Calculated properties

Compound; Symmetry; System; Method; Remark; Result; expt.
TiZrGeSi3; C2; +2% biaxial strain parallel to (001); PBEsol; -; calculated VBM–CBM gap 0.00 eV; -
HfZrTi4N6; C2/m; +2.4% uniaxial strain along [001]; r²SCAN+SOC; -; density of states N(E) averaged over approximately EF ± 0.4 eV 0.379 states/eV per atom; -
NbSrO3; P4/mbm; under uniaxial strain of +1.6% in the [001] direction; LDA; -; "cell length a 5.575 Å; lattice constant c 4.075 Å; volumetric mass density 5.993 g/cm3; mean NN distance 2.130 Å; shortest bond length from Nb to its first coordination sphere 1.997 Å; longest Nb–X distance (X = first-shell neighbor) 2.037 Å"; -
TiZr2HfSi4; Pm; -3% biaxial strain parallel to (001); PBE; -; "ΔE vs. the undeformed cell 31.97 meV per atom; average in-plane normal stress (+ tensile, − compressive) -10.54 GPa"; -
Co4MnW3P4; Pm; -; MACE-MPA-0 (machine-learned potential); without LO-TO splitting; top zone-centre optical mode 410 cm^-1; -
NiPtFe6; P4/mmm; -; PBEsol; -; E_f 0.01 eV atom⁻¹; -
W2SnS3Se3; -; sheet; PBEsol; -; E_f -0.31 eV atom⁻¹; -
orthorhombic ScLaO3; Pnma; -; PW91; -; calculated direct gap Eg,dir 3.904 eV; band gap 6.0 eV (onset of optical conductivity)
Y2Cl3; C2/m; +2.4% biaxial strain parallel to (001); PBE; doubtful; hole eff. mass (directional harmonic avg.) 3.036 m0; -
ordered Si0.5Sn0.5; I-4m2; -; PET-OMAD-S (machine-learned potential); -; E_f 0.27 eV atom⁻¹; -
ordered SnS0.5Se0.5; -; sheet; PBE0@PBE; -; calculated VBM–CBM gap 1.85 eV; -
AlW4Zr2Ta; P4/mmm; -; MACE-MPA-0 (machine-learned potential); -; "VRH shear modulus G 41.69 GPa; aggregate Young's modulus Y (VRH) 116.3 GPa; single-crystal elastic constant C11 255.7 GPa; single-crystal elastic constant C12 145.4 GPa; single-crystal elastic constant C13 160.3 GPa; single-crystal elastic constant C33 220.7 GPa"; -
AlInCu2Se4; I-4; under uniaxial strain of +3% in the [100] direction; PET-OMat-S (machine-learned potential); -; atomic volume 23.9 Å³ per atom; -
RuSrO3; Cmcm; -; SevenNet-l3i5 (machine-learned potential); -; E_f -1.74 eV atom⁻¹; -
hexagonal LaCl3; P63/m; -; HSE06; -; calculated direct gap Eg,dir 5.683 eV; band gap 7.0 eV
Pb3La; Pm-3m; cell parameters taken from LaSn3; rev-vdW-DF2; -; "longitudinal wave velocity of the polycrystalline aggregate 3.004 km s⁻¹; polycrystalline transverse sound velocity 1.498 km s⁻¹; Debye temperature (elastic) 163.1 K"; -